Calculated properties

Crystal  Symmetry  Case  experiment  Method  Result
lead magnesium sulfide Pb$_{3}$MgS$_{4}$  Cmmm, no. 65  -  -  HSE06 hybrid DFT  D$_{calc}$ 6.598 g/cm³; average nearest-neighbor distance 2.818 angstrom; a-axis lattice constant 8.230 angstrom; b 11.58 angstrom; c 4.090 angstrom; average distance from the Pb site to its 6 nearest neighbors 2.953 angstrom
HgAl4Sb4Te  R3m  -  -  PET-OMAD-S (machine-learned potential)  single-crystal elastic constant C44 21.40 GPa; Poisson's ratio (Voigt–Reuss–Hill average) 0.288; aggregate compressional wave velocity V$_{P}$ 4.016 km/s; transverse sound velocity v$_{t}$ of the polycrystalline aggregate 2.191 km/s; θ$_{D}$ from the mean sound velocity 233.9 K
rock-salt GeSe  Fm$\bar{3}$m, no. 225  at 2 GPa  -  rev-vdW-DF2  Hill-averaged shear modulus G$_{H}$ 49.08 GPa; Hill-averaged Young's modulus 118.7 GPa; single-crystal elastic constant C11 191.9 GPa; single-crystal elastic constant C12 6.27 GPa; single-crystal elastic constant C44 31.10 GPa; Poisson's ratio (Voigt–Reuss–Hill average) 0.210
CoAgSn2  P-3m1  -  -  r2SCAN meta-GGA  near-Fermi-level density of states (DOS, window half-width ≈ 0.2 eV) 0.611 states/eV per atom; Fermi-surface average of v$_{F}$ 5.785 10⁵ m/s
iron manganese oxide FeMnO$_{3}$  P2$_{1}$/m, no. 11  at 8 GPa  FeMnO3 (bixbyite, Ia-3) at ambient pressure: density = 5.032 g/cm³ (X-ray)  r2SCAN meta-GGA  a-axis lattice constant 5.179 angstrom; b 2.866 angstrom; c 6.648 angstrom; D$_{calc}$ 5.430 g/cm³; average nearest-neighbor distance 1.903 angstrom; shortest center-to-vertex distance in the O coordination polyhedron 1.862 angstrom
PbGe$_{2}$Si$_{5}$  Pmm2, no. 25  uniaxial strain ε = +1.2% along [001]  -  MS2  calculated smallest direct gap 0.550 eV
hafnium tantalum nitride HfTa$_{2}$N  P4/nmm, no. 129  -  -  HSE12s+SOC  calculated bandgap 0.00 eV
TaNb2Ni2Al7  Cm  at 4 GPa  -  r2SCAN meta-GGA  near-Fermi-level density of states (DOS, window half-width ≈ 0.4 eV) 0.555 states/eV per atom
strontium iron rhodium arsenide SrFeRhAs$_{2}$  F222, no. 22  F222 ordering  -  r2SCAN meta-GGA  enthalpy of formation -0.68 eV atom⁻¹
NiSn  C2/m  -  NiSn (P63/mmc): volume = 18.18 Å³/atom (diffraction)  BEEF-vdW  volume 17.2 Å^3/atom
Ti4MoGeSi2  Imm2  +2.4% biaxial strain in the (001) plane  -  HISS  near-Fermi-level density of states (DOS, window half-width ≈ 0.2 eV) 0.439 states/eV per atom; energy relative to the unstrained structure 10.02 meV per atom; half-trace of the in-plane stress tensor (compression negative) 4.545 GPa
ordered Mg$_{0.25}$Cd$_{0.75}$O  P$\bar{4}$m2, no. 115  -  -  r2SCAN meta-GGA  volume 15.2 Å^3/atom
barium lanthanum manganese oxide BaLaMnO$_{4}$  I4mm, no. 107  -  -  r2SCAN meta-GGA  volume 14.3 Å^3/atom
TiPt2S3Se3  P3m1  -0.8% biaxial strain in the (0001) plane  -  HSE06+D3  calculated bandgap 0.68 eV
titanium nickel silicide TiNi$_{2}$Si$_{3}$  I4/mmm, no. 139  -  -  r2SCAN meta-GGA  volume 13.3 Å^3/atom
Mn$_{3}$HgS$_{2}$Te$_{2}$  R3m, no. 160  -  -  GGA-PBEsol  volume 26.0 Å^3/atom
SnGe4Si7  P3m1  -1.5% biaxial strain in the (0001) plane  -  GFN1-xTB (tight binding)  calculated bandgap 0.00 eV
intermetallic Hf$_{3}$Ni$_{4}$  I4/mmm, no. 139  -  -  GGA-PBEsol  calculated bandgap 0.00 eV
Heusler AlCu$_{2}$Ti  -  -  -  GGA-PBEsol  enthalpy of formation -0.32 eV atom⁻¹
intermetallic Ti$_{3}$Mg$_{5}$  Pmmm, no. 47  -  -  GGA-PBEsol  volume 19.4 Å^3/atom
cubic double perovskite TaScPb$_{2}$O$_{6}$  -  -  -  GGA-PBEsol  directionally averaged hole effective mass (harmonic mean) 0.459 m_e
MnGe4  Fmmm  -  -  PBEsol+DMFT  largest screened d-shell local moment in the paramagnetic phase 1.073 μB; instantaneous d-shell moment (maximum over sites) 2.095 μB; m*/m$_{band}$ 2.222
hafnium telluride Hf$_{3}$Te$_{2}$  I4/mmm, no. 139  uniaxial strain ε = +0.75% along [100]  -  HSE06+D3(BJ)  near-Fermi-level density of states (DOS, window half-width ≈ 0.2 eV) 0.303 states/eV per atom
ordered AlAs$_{0.8}$Sb$_{0.2}$  R$\bar{3}$m, no. 166  -  -  GGA-PBEsol  calculated bandgap 0.00 eV
KRbSn2O3  R-3m  -  -  MACE-MPA-0 (machine-learned potential)  single-crystal elastic constant C44 6.38 GPa; Poisson's ratio (Voigt–Reuss–Hill average) 0.229; aggregate compressional wave velocity V$_{P}$ 3.223 km/s; transverse sound velocity v$_{t}$ of the polycrystalline aggregate 1.912 km/s; θ$_{D}$ from the mean sound velocity 219.1 K
zirconium telluride ZrTe$_{2}$  P$\bar{3}$m1, no. 164  -  -  optB88-vdW  volume 31.9 Å^3/atom
intermetallic Sc$_{3}$Ru$_{2}$Pt  P4/mmm, no. 123  -  -  WC  calculated bandgap 0.00 eV
ordered Zr$_{0.5}$Ti$_{0.5}$PdSi  I$\bar{4}$, no. 82  -  -  r2SCAN meta-GGA  D$_{calc}$ 6.207 g/cm³; average nearest-neighbor distance 2.577 angstrom; a-axis lattice constant 5.885 angstrom; c 12.61 angstrom
intermetallic PtLi$_{7}$  Fm$\bar{3}$m, no. 225  biaxially strained by +1% in the (001) plane  -  DFT-LDA  energy relative to the unstrained structure 0.156 meV per atom; half-trace of the in-plane stress tensor (compression negative) 0.181 GPa
WMoS4  Pmmn  -  -  rev-vdW-DF2  volume 18.0 Å^3/atom
MoOBr$_{2}$  C2/m, no. 12  biaxially strained by +3.6% in the (100) plane  -  HSE06 hybrid DFT  calculated bandgap 0.00 eV
ordered GaTe$_{0.25}$Se$_{0.75}$  Cm, no. 8  uniaxial strain ε = +0.8% along [010]  -  rev-vdW-DF2  directionally averaged hole effective mass (harmonic mean) 0.166 m_e; energy relative to the unstrained structure 0.349 meV per atom; tension-positive uniaxial stress 0.577 GPa